Calculated properties

1. orthorhombic STe2Zn3 [C222], -2.4% biaxial strain in the (001) plane: HSE06@PBE computed energy gap 2.00 eV
2. orthorhombic AsCaISr [Pmm2]: DFT-PBEsol formation enthalpy -1.16 eV/atom
3. rutile germanium dioxide, -1% biaxial strain in the (001) plane: PBE+D3(BJ)-ATM (remark: without LO-TO splitting) maximum zone-center phonon frequency (no LO-TO splitting) 823 cm^-1; vs experiment: unstrained GeO2 (rutile, P42/mnm): highest zone-centre phonon = 870 cm⁻¹ (B2g Raman)
4. tetragonal Ca2O6SnTi [P4/mmm]: rigid-ion Morse (force field) cell volume per atom 12.2 Å3/atom
5. orthorhombic Si2VW [Pmmm]: PET-MAD-S 1.6 (machine-learned potential) cell volume per atom 13.4 Å3/atom
6. t-hafnium oxide: DFT (LDA) (remark: without LO-TO splitting) maximum zone-center phonon frequency (no LO-TO splitting) 681 cm^-1; vs experiment: HfO2 (P21/c): highest zone-centre phonon = 773 cm⁻¹ (Raman scattering)
7. rhombohedral Bi2FeMnO6 [R3]: DFT-PBEsol a-axis length 5.492 Å, c-axis lattice parameter 13.42 Å, ρ_calc 8.881 g/cc, mean nearest-neighbor separation 2.022 Å, shortest O nearest-neighbour distance 1.923 Å, d_max from O to its first coordination shell 2.071 Å
8. trigonal Al4As4BiIn2P [P3m1]: PBEsol+D3(BJ) computed energy gap 0.00 eV
9. monoclinic La8N4O3Se3 [Pm]: DFT-PBEsol formation enthalpy -2.14 eV/atom
10. monoclinic lithium nickel oxide [C2/m], +4.5% biaxial strain in the (100) plane: DFT-PBEsol cell volume per atom 8.7 Å3/atom
11. tetragonal GaTi3 [I4/mmm]: DFT-r2SCAN computed energy gap 0.00 eV
12. cubic rubidium hexafluorosilicate [Fm-3m]: DFT-PBEsol (remark: without LO-TO splitting) maximum zone-center phonon frequency (no LO-TO splitting) 714 cm^-1; vs experiment: highest zone-centre phonon = 732 cm⁻¹ (powder, infrared absorption in Nujol mull)
13. Sn2GeSi [P-4m2], -1% biaxial strain in the (001) plane: PBE+D3 strain energy per atom 1.570 meV atom⁻¹, mean in-plane normal stress in the tension-positive convention -0.903 GPa
14. cubic AgI6K2Sb [Fm-3m]: DFT-r2SCAN computed minimum vertical band gap 1.651 eV
15. Hf3S5Se, freestanding sheet, +1.5% biaxial strain in its plane: DFT-r2SCAN hole effective mass (harmonic mean over directions) 0.272 m_0, strain energy per atom 4.388 meV atom⁻¹, avg. in-plane σ_2D (tension > 0) 1.444 N/m
16. trigonal AgI2Rb [P-3m1]: DFT-PBE (remark: without LO-TO splitting) maximum zone-center phonon frequency (no LO-TO splitting) 89 cm^-1
17. ScAlN2 [P4/mmm]: DFT (LDA) (remark: without LO-TO splitting) maximum zone-center phonon frequency (no LO-TO splitting) 654 cm^-1
18. rhombohedral ordered Sn0.5Ge2.5N4 [R-3m], +2% uniaxial strain along [1-100]: HSE06@PBE computed energy gap 2.01 eV
19. monoclinic manganese(II) chloride [C2/m]: rev-vdW-DF2 magnetization M 0.00 μB/atom
20. AuCu3-type In3Sc, on the lattice of YIn3: rSCAN average DOS within approximately ±0.2 eV of the Fermi level 0.500 states/eV per atom
21. tetragonal Al2PtRh [P4/mmm]: DFT (LDA) average DOS within approximately ±0.2 eV of the Fermi level 0.391 states/eV per atom, average electron speed at the Fermi level 5.988 10⁵ m/s
22. orthorhombic O9Pb3SnTi2 [Cmmm]: DFT-r2SCAN (remark: doubtful) electron effective mass 1.30 m_0
23. trigonal magnesium tin nitride [P3m1], -1.6% biaxial strain in the (11-20) plane: WC cell volume per atom 14.2 Å3/atom
24. rhombohedral AlBN2 [R3m], +1% biaxial strain in the (0001) plane: DFT-r2SCAN a-axis length 2.881 Å, c-axis lattice parameter 13.93 Å, ρ_calc 3.275 g/cc, mean nearest-neighbor separation 1.649 Å, shortest Al nearest-neighbour distance 1.811 Å, d_max from Al to its first coordination shell 1.872 Å
25. δ-niobium nitride, at 9 GPa: DFT-PBE DOS(E_F) 0.420 states/eV per atom, average electron speed at the Fermi level 9.048 10⁵ m/s
26. monoclinic GeO6Si2 [C2], +2.4% biaxial strain in the (001) plane: DFT-HSE06 computed minimum vertical band gap 6.853 eV
27. tetragonal CaO2RuSe [P4/mmm]: SevenNet-l3i5 (machine-learned potential) bulk modulus B 102 GPa
28. tetragonal Mg2OS [P4/mmm], +1% biaxial strain in the (001) plane, other dimensions held: HSE06@PBE computed energy gap 4.51 eV
29. WRuN2 [P63/mmc]: PET-OMat-S (machine-learned potential) cell volume per atom 10.2 Å3/atom
30. orthorhombic ordered Ta0.5Nb0.5VSi2 [Pmmm], at 8 GPa: PET-OMat-S (machine-learned potential) cell volume per atom 13.8 Å3/atom
31. orthorhombic O6PbSr2Ti [Amm2], at 12 GPa: MS2 cell volume per atom 12.8 Å3/atom
32. trigonal MoN2Ti [P-3m1]: DFT-PBE cell volume per atom 9.9 Å3/atom